M-phase (P21/c) Hf0.5Zr0.5O2 (010) film with 6 layers of metal ions and vacuum on both sides, Hf planes alternating with Zr planes, HF coverage: 1 per 27 Å² cell on each face | PBEsol on r2SCAN+rVV10 geometries (remark: not checked against measurements) | γ_surf (mean of both faces, relative to the crystal and free HF at 0 K): 0.31 J/m2 | ΔE vs. bulk m-phase (P21/c) and free HF at 0 K: 86.2 meV per cation | adsorption energy per HF relative to the bare film (negative if favorable): -1.797 eV
the gas-phase dissociative ionization e⁻ + GaMe(OtBu) → GaMe + OtBu⁺ (rearranged) + 2 e⁻ | B2GP-PLYP-D3(BJ)//ωB97X-D3(BJ) (remark: not checked against measurements) | thermochemical onset at 0 K: 8.33 eV
gaseous AlF3(NCMe), name: (acetonitrile)trifluoroaluminium | ωB97X-D3(BJ) | center–ligand internuclear distance R(Al–F): 1.660 Å | Al–N distance: 1.988 Å | ∠F–Al–F: 117 degrees | F–Al–N interatomic angle: 101 degrees
intermediate of the gas-phase silylation Rh(C2H4)2(acac) + SiH4 → Rh(C2H4)2(SiH3) + Hacac, singlet, whose only reacting bonds are the old Rh-O and the new Rh-Si; Hacac: acetylacetone (enol), acac: acetylacetonate | ωB97M-V//ωB97X-D3(BJ) (remark: not checked against measurements) | ΔH(298 K) relative to separated reactants: 0.4 kJ/mol
a-SiO2 surface at a coverage of 4.1 Si-CH3 nm⁻², etch step (*O)3Si(CH3) + HF(g) + HF(g) → (*O)3SiF + CH4(g) + HF(g) (HF replacing CH3, with a second HF as the proton's relay), Si site, reactant r(Si-O) = 1.61, 1.64, 1.66 Å and r(Si-C) = 1.84 Å, rupture of the 1.84 Å bond, A_cell = 1.45 nm² | r2SCAN+rVV10 (remark: may include the release of crowding strain; one patch of a glass that a learned potential made; one site of one small amorphous model) | vibrational zero-point energy of the separated products relative to that of the separated reactants: 0.04 eV
slab model of the orthorhombic Pca21 HfO2 (010) surface (free-standing, 6 cation layers), polar axis [001], NH occupying surface O sites at a coverage of 2 per 26 Å² on each face | one-shot HSE06 on r2SCAN+rVV10 orbitals and geometries (remark: not checked against measurements; sensitive to the arrangement of H) | Δ(E_vac − E_VBM) relative to the bare film (bulk VBM, mean of the two faces): -1.88 eV
amorphous In-Ga-Zn oxide (In:Ga:Zn = 2:3:1), Ga atom (bonded to 4 O; 3.97 Å from the defect) at an O vacancy (charge 0; the missing O was bonded to 2 In, 1 Ga and 1 Zn; nearest metals Ga at 1.6 Å, In at 1.7 Å, Zn at 2.1 Å, In at 2.5 Å and In at 3.5 Å) | DFT-r2SCAN (remark: not checked against measurements; a learned potential made the glass; with the core hole its sign may differ) | initial-state Ga 1s core-level binding energy shift relative to the Ga average in the defect-free film: 0.21 eV | initial-state ΔBE(Ga 1s) vs. the same atom without the defect: 0.09 eV
amorphous In-Ga-Zn-O (In:Ga:Zn = 2:2:1), O atom (bonded to 1 In, 1 Ga and 1 Zn; to 2 Ga and 1 Zn without the defect; 2.74 Å from the defect) at interstitial H (charge -1; as H on metal; nearest metals Ga at 1.6 Å, Ga at 2.4 Å, Zn at 2.5 Å, Zn at 3.0 Å and In at 3.5 Å) | DFT-r2SCAN (remark: not checked against measurements; a learned potential made the glass; usually not the lowest form at this charge; includes a lasting rearrangement of the glass; without the cell's charged background, about 0.2 eV higher per unit of positive charge; with the core hole its sign may differ) | initial-state O 1s core-level binding energy shift relative to the O average in the defect-free film: -0.29 eV | initial-state ΔBE(O 1s) vs. the same atom without the defect: -0.69 eV
low-density a-InGaZnO4 (ρ = 4.75 g/cm³), O atom (bonded to 2 In, 1 Ga and 1 Zn; 3.17 Å from the defect) at an O vacancy (charge +2; the missing O was bonded to 1 In and 1 Ga; nearest metals In at 2.4 Å, Ga at 2.5 Å, In at 3.0 Å, Ga at 3.3 Å and Zn at 3.3 Å) | DFT-r2SCAN (remark: not checked against measurements; a learned potential made the glass; includes a lasting rearrangement of the glass; without the cell's charged background, about 0.2 eV higher per unit of positive charge; with the core hole its sign may differ) | initial-state O 1s core-level binding energy shift relative to the O average in the defect-free film: 0.42 eV | initial-state ΔBE(O 1s) vs. the same atom without the defect: 0.30 eV
O3* → O2* + O* on Rh(111) precovered with 6.0 O/nm², A = 1.01 nm² | optB88-vdW//rev-vdW-DF2 (remark: not checked against measurements; an adsorbed state may be short-lived; it may split as it lands) | reaction energy for separately adsorbed reactants and products: -2.05 eV
AlMe3 adsorbed on β-Si3N4(0001) with 6.0 Cl and 6.0 NH per nm², molecular adsorbate, areal density 0.67 nm⁻² | r2SCAN+rVV10 (remark: at best metastable, as a reacted form is lower in r2SCAN+rVV10) | shortest Al_ads–Cl_surf bond distance: 2.89 Å
the reaction CH3C(CH)OH* → CH3C(CH)O* + H* on Si-terminated CoSi2(111) | harmonic transition-state theory on optB88-vdW//rev-vdW-DF2 (remark: the same calculation in rev-vdW-DF2 missed its lab check on barriers) | lg(k_fwd/s⁻¹) at 200 °C: 9.7 | lg(k_fwd/s⁻¹) at 300 °C: 10.3 | lg(k_fwd/s⁻¹) at 400 °C: 10.7 | log10 of the reverse rate constant in s⁻¹ at 300 °C, per site at unit coverages: 2.9
C2F5⁺ + CH3 + 2e⁻ channel in electron ionization of gas-phase CF3CF2CH3, parent molecule: 1,1,1,2,2-pentafluoropropane | PBE0-D3(BJ)//ωB97X-D3(BJ) | thermochemical onset at 0 K: 13.36 eV
CHCHO* fragmentation step giving HCO* + CH* on an Mo(321) slab | rev-vdW-DF2 | C–C distance at the transition state (breaking bond): 1.93 Å | ν_imag of the transition state (magnitude, slab frozen): 319 cm-1 | transition-state net Bader charge of the adsorbate: -1.56 e | zero-point energy correction to the forward activation energy: -0.10 eV
alpha-Al2O3 in R-3c, nearest-neighbor Vac_{Al}–Si_{Al} pair, charge 0, spin 1, about C1 symmetry, nucleus: O with 3 Al at 1.77 to 1.85 Å, 3.11 Å from the atom with the most spin | PBEsol on HSE06 geometries (remark: the sign means little, as η is near 1) | e²qQ/h for ¹⁷O: -0.43 MHz
gas-phase dissociative ionization e⁻ + SiH2Et2 → SiH2Et⁺ + C2H5 + 2 e⁻ | CCSD(T)//ωB97X-D3(BJ) (remark: not checked against measurements) | thermochemical onset at 0 K: 10.73 eV
NH3 on Al-terminated Al3Ta(110) | r2SCAN+rVV10//rev-vdW-DF2 (remark: the same calculation in rev-vdW-DF2 missed its lab check on binding energies) | Gibbs free energy change on adsorption (harmonic) at 200 °C and 10 Pa: 0.13 eV | Gibbs free energy change on adsorption (harmonic) at 300 °C and 10 Pa: 0.34 eV | Gibbs free energy change on adsorption (harmonic) at 400 °C and 10 Pa: 0.54 eV
pair of neutral Sr and Ru atoms in vacuum, lowest electronic state found, relative to the separated-atom limit | scalar-relativistic MP2 (remark: not checked against measurements) | interaction energy at a separation of 0.45 Å: 3432.1 eV | interaction energy at a separation of 0.5 Å: 2455.7 eV | interaction energy at a separation of 0.6 Å: 1366.8 eV | interaction energy at a separation of 0.7 Å: 819.1 eV | interaction energy at a separation of 0.8 Å: 503.3 eV | interaction energy at a separation of 0.9 Å: 306.3 eV
reaction Ru(Me-amd)2(CO)2* → Ru(Me-amd)2(CO)* + CO* on Ru(0001) precovered with 10.1 H per nm², 1.59 nm² cell, Me-amd: N,N'-dimethylacetamidinate | RPBE//rev-vdW-DF2 (remark: the search may have missed a lower arrangement of the layer; it binds differently on the clean surface) | transition-state energy relative to that on the clean surface, both referenced to the gas phase: 0.48 eV
pair of neutral Ni and Ag atoms in vacuum, lowest electronic state found, relative to the separated-atom limit | scalar-relativistic MP2 (remark: not checked against measurements; less sure, as one determinant describes the pair poorly) | interaction energy at a separation of 1.3 Å: 35.02 eV
polycrystalline CsCl-type RhAl interconnect line with no liner, trench depth = 2 × width, 295 K, diffuse wall scattering, grains as long as the line is wide | r2SCAN + a Boltzmann-Landauer line model (remark: not checked against measurements; some of the line model's inputs missed their lab checks; the comparison may favor copper; the grain boundaries' resistance may not be converged) | resistance ratio to a Cu line with a 2 nm liner in a 10 nm wide trench: 2.76 | resistance ratio to a Cu line with a 2 nm liner in a 20 nm wide trench: 4.35 | resistance ratio to a Cu line with a 2 nm liner in a 50 nm wide trench: 4.59
Ti on Mo's site beside an adatom of H in free-standing monolayer 2H-MoSe2 | r2SCAN+rVV10 (remark: the same atoms are lower as another defect; a lower bound, as the guest's own compounds aren't counted; not checked against measurements) | Mo-rich formation energy of the neutral defect, with Ti and H chemical potentials set by hcp Ti and gaseous H2: 0.04 eV | Se-rich formation energy of the neutral defect, with Ti and H chemical potentials set by hcp Ti and gaseous H2: -2.01 eV
Σ37 (743)[-111] symmetric tilt grain boundary in diamond-cubic Si | DFT-r2SCAN (remark: not checked against measurements; may depend on the cell's size) | grain boundary formation energy: 0.888 J/m2 | interfacial excess volume per unit area: 0.11 Å
hydroxylated anatase TiO2(001), with 4.7 terminal OH per nm², after replacing 1.6 OH per nm² by Cl, reaction OH(surface) + HCl(g) → Cl(surface) + H2O(g), cell area 1.28 nm² | RPBE//r2SCAN+rVV10 (remark: not checked against measurements) | ΔEr averaged over coverage from 0 to this value: -0.09 eV | mean energy of reaction for raising the coverage from 0.8 per nm² to this value: -0.03 eV
TiN(001)/m-ZrO2(010)/TiN(001) stack, O atom (bonded to 3 Zr at 2.13 to 2.35 Å and 1 Ti at 2.15 Å; 2.2 Å into the monoclinic ZrO2(010) from the electrode's outer plane) in a stack | r2SCAN ΔSCF (remark: atoms' shifts narrowly missed their lab check; one small model of the interface; the stack has a lower, rebuilt form; the stack's own moments are left out; the oxide's binding energies are probably too high) | XPS binding energy of O 1s with respect to the Fermi level, calibrated to a single experimental line: 531.15 eV
HfCo3B2 in P6/mmm | DFT-r2SCAN (remark: the lattice has imaginary phonons at 295 K in one or more functionals) | unit-cell parameter a: 4.789 Å | cell parameter along the c axis: 3.028 Å [observed: a = 4.84, c = 3.036 Å (diffraction)]
4H-SiC, Vac_{Si}, 4H polytype, charge -1, spin 3/2, on the hexagonal site of Si, about C3v symmetry, nucleus: Si with 4 C at 1.84 to 1.90 Å, 1.84 Å from the atom with the most spin, mean of 3 alike | PBEsol on HSE06 geometries | local spin population from Voronoi analysis: 0.013 electrons
wurtzite GaN with Zn on 8.33% of the cation sites and O on 8.33% of the anion sites, stress-free, one quasi-random Ga44Zn4N44O4 cell | DFT-r2SCAN (remark: not checked against measurements) | square of the thickness-mode electromechanical coupling factor kt: 1.6 %
amorphous In-Ga-Zn oxide (In:Ga:Zn = 3:2:1), Ga atom (bonded to 4 O; 3.95 Å from the defect) at an O vacancy (charge 0; the missing O was bonded to 3 In and 1 Ga; nearest metals In at 1.4 Å, Ga at 2.1 Å, In at 2.3 Å, In at 2.6 Å and Zn at 3.3 Å) | LAK on r2SCAN geometries (remark: such values missed their lab check; a learned potential made the glass; it may ionize in a larger cell) | ⁷¹Ga quadrupolar coupling constant C_Q: 25.2 MHz
cubic CoAl in Pm-3m, isolated 2.96 nm thick (100) slab, 21 atomic planes, top and bottom surfaces terminated by aluminum | r2SCAN on rescaled PBEsol geometries (remark: a lower magnetic state may have been missed) | largest local magnetic moment on any atom: 0.74 μ_B | lowest site magnetic moment (largest moment taken as positive): -0.01 μ_B | net magnetic moment per 21-atom cell (sum of atomic moments): 2.53 μ_B
zinc interstitial in amorphous Al2SiO5, charge state 0, averaged over the lowest-energy site in each cell | DFT-r2SCAN (remark: a learned potential made the glass) | Bader partial charge of zinc: 0.13 e | N↑ − N↓: 0 μ_B
copper interstitial in amorphous In2O3, net charge +2, Fermi energy at midgap, cell average over ground-state sites | HSE06 on r2SCAN geometries (remark: not checked against measurements; a learned potential made the glass) | solution energy relative to an isolated Cu atom: -4.89 eV